Computed values

When orthorhombic ordered Sn0.5Si0.5O2 (Cmmm) ((100) in-plane biaxial strain of -4.5%) is calculated with MACE-MPA-0 (machine-learned potential), the energy relative to the unstrained structure is 71.62 meV/atom and the mean biaxial stress (tension positive) is -27.78 GPa. When trigonal Se (P3121) (uniaxially strained by +2% along [0001], zero transverse strain) is calculated with PBE+D3(BJ), the average nearest-neighbour interatomic distance is 2.450 angstrom, the d_min(Se–first shell) is 2.450 angstrom and the longest Se bond length in the first coordination shell is 2.450 angstrom. When CaLaNi2O6 (Fm-3m) is calculated with PBE (remark: doubtful), the density of electronic states g(E) within roughly 0.2 eV on either side of the Fermi level is 0.759 states/eV per atom and the spin polarization near the Fermi level is -48.86 %. When cubic Nd5Pr3Ni2Cd2 (F-43m) is calculated with PBE, the ΔHf is -0.25 eV/atom. We ran LDA on monoclinic ZrTi3Si2Ge2 (Pm) (under an applied pressure of 12 GPa) and found that its density of electronic states g(E) within roughly 0.2 eV on either side of the Fermi level is 0.370 states/eV per atom. We ran GFN1-xTB (tight binding) on monoclinic In5BN6 (Cm) (remark: without LO-TO splitting) and found that its highest-frequency Γ mode without LO–TO splitting is 925 cm-1. We ran PET-OMAD-S (machine-learned potential) on monoclinic PtRuNi2Si4 (Pm) ((001) in-plane biaxial strain of -0.8%) and found that its V/N is 13.0 Å3/atom. When orthorhombic TiV2NbO8 (Cmm2) (+4.5% shear, axes [001] and [100]) is calculated with r2SCAN+rVV10, the maximum spin magnetic moment on a single atom is 1.506 μB. We ran PBEsol on orthorhombic ordered Ta1.5Nb0.5O5 (Amm2) (+1.5% axial strain in the [100] direction) and found that its longest Nb bond length in the first coordination shell is 2.002 angstrom and its mean transverse normal strain is -0.148 %. We ran PBEsol on tetragonal KNbO3 (P4mm) (+0.8% axial strain in the [100] direction) and found that its min. optical phonon freq. at Γ (imag. as negative) is -175.6 cm-1, its mean electronic dielectric constant ε∞ is 5.870 and its mean long-wavelength refractive index is 2.423. Experimentally, unstrained KNbO3 (Amm2) has an electronic permittivity of 4.69 and a refractive index of 2.3. When orthorhombic Zr2SnSiO8 (Pmmm) is calculated with r2SCAN, the V/N is 11.5 Å3/atom. When trigonal Sc2AlN3 (P-3m1) (-0.8% axial strain in the [0001] direction) is calculated with PBEsol, the lattice constant a is 3.083 angstrom, the cell length c is 7.425 angstrom, the D_calc is 4.319 g/cm^3, the average nearest-neighbour interatomic distance is 2.152 angstrom, the d_min(Al–first shell) is 2.101 angstrom and the longest Al bond length in the first coordination shell is 2.101 angstrom. When InP3O9 (Cc) (+0.8% biaxial strain in the (001) plane) is calculated with PBE, the energy relative to the unstrained structure is 0.401 meV/atom and the mean biaxial stress (tension positive) is 0.903 GPa. We ran PET-OMAD-S (machine-learned potential) on PtNi3Al4 (R3) (+1% uniaxial strain along [0001], other dimensions held) and found that its energy relative to the unstrained structure is 0.974 meV/atom and its uniaxial stress (+ tensile, − compressive) is 2.467 GPa. We ran r2SCAN+D3(BJ) on trigonal Mg3Sb2 (P-3m1) and found that its compression modulus is 49 GPa. Measurements on Mg3Sb2 (P-3m1) find a bulk modulus of 38 GPa (trigonal CaAl2Si2-type, 300 K, equation of state fit to powder XRD). When monoclinic Pd2PtNiSi4 (Pm) is calculated with r2SCAN, the V/N is 14.2 Å3/atom.